DFT results

With HSE06, we obtain for hexagonal Ba3Sr4(BO3)3F5 [P63mc] a calculated minimum vertical gap between the valence and conduction bands of 6.20 eV and a calculated E_g (with SOC) of 6.19 eV.
With r2SCAN+rVV10, we obtain for orthorhombic C4H12Cl4FeN [Pma2] an average partial charge on nitrogen by Bader partitioning of -1.06 e, an average partial charge on hydrogen by Bader partitioning of 0.08 e, an average partial charge on iron by Bader partitioning of 1.53 e, an average partial charge on carbon by Bader partitioning of 0.24 e and an average partial charge on chlorine by Bader partitioning of -0.60 e.
With r2SCAN+rVV10, we obtain for monoclinic Rb3UPu2S6 [C2/m] an opposite-spin valence band edge below the VBM of 2.50 eV and a width of the fully spin-polarized energy window above the CBM of 0.73 eV.
Calculations on orthorhombic CaFeOSe [Cmc21] with HSE06 yield a calculated band-gap energy of 3.0 eV. When it is measured, the band gap is 2.11 eV (polar orthorhombic layered polymorph (Cmc21), powder, diffuse reflectance UV-visible spectroscopy).